r²SCAN gives NiCr2O4 (nickel chromium oxide) (No. 227) an isotropic shear modulus of 63.3 GPa, a tensile modulus (isotropic) of 171 GPa and an isotropic Poisson's ratio of 0.349.
G₀W₀@HSE06 gives Pr2Te4O11 (C2/c) (on the r2SCAN structure) (remark: 4f levels left out) a calculated smallest valence-to-conduction band separation at the same k-point of 5.92 eV.
Experiment gives Tl2Te3 (Cc) a volume of 32.91 Å³/atom (diffraction). r2SCAN0 predicts that Tl2Te3 (Cc) has a V/N of 37.2 A^3/atom.
r²SCAN gives KInS2 (potassium indium sulfide) (No. 15) a lattice parameter along the a axis of 11.089 Å, a length of lattice vector b of 11.087 Å, a lattice constant c of 15.086 Å and an angle β between lattice vectors a and c of 100.65 deg.
In the lab, KNO3 (Pnma) shows a volume of 15.96 Å³/atom (298 K, diffraction). PBE0 gives α-KNO3 (Pnma) a V/N of 16.5 A^3/atom.
Measurements on Na2O (Fm-3m) find a cohesive energy of 3.03 eV per atom (heats of formation). r2SCAN+rVV10 predicts that antifluorite Na2O has an atomisation energy per atom of 3.09 eV atom⁻¹.
Experiment gives Zn3As2 (tetragonal) a band gap of 0.93 eV (300 K). LC-ωPBE predicts that Zn3As2 (zinc arsenide) (No. 137) (on the r2SCAN structure) has a calculated electronic band gap of 4.60 eV.
Experimentally, RbBO2 (R-3c) has a volume of 16.12 Å³/atom (293 K, diffraction). PBE0 gives RbBO2 (No. 167) a V/N of 16.6 A^3/atom.
Experiment gives Sn (Fd-3m) a zone-centre LO phonon of 197 cm⁻¹ (α, 300 K). BEEF-vdW gives alpha-Sn (remark: the same as without the splitting, since it has no polar mode) a maximum Gamma-point phonon wavenumber with the LO-TO correction of 168 cm-1.
Experimentally, BaH2 (Pnma) has a volume of 18.54 Å³/atom (diffraction). vdW-DF3-opt2 gives orthorhombic BaH2 a V/N of 18.0 A^3/atom.
HSE06 gives double perovskite EuBa2SbO6 (on the r2SCAN+rVV10 structure) (remark: on the structure from r²SCAN+rVV10) a high-frequency dielectric constant of 3.89.
Experiment gives Y3Fe5O12 (Ia-3d) a volume of 11.85 Å³/atom (diffraction). HSEsol predicts that Y3Fe5O12 (yttrium iron oxide) (No. 230) has a V/N of 11.5 A^3/atom.